DFT results

| compound | expt. | theory | average volume per atom [Å³ per atom] |
|---|---|---|---|
| 3C-gallium(III) phosphide | volume 20.24 Å³/atom (diffraction) | r2SCAN | 20.3 |